Simulation summary

According to PBE+D3(BJ), ZnO (space group P63/mmc) (remark: doubtful) has a c-axis lattice parameter of 6.143 Å.

At the EAM (force field) level, hcp Al shows an average volume per atom of 17.0 Å³ per atom. Experiment gives Al (Fm-3m) a volume of 16.41 Å³/atom (diffraction).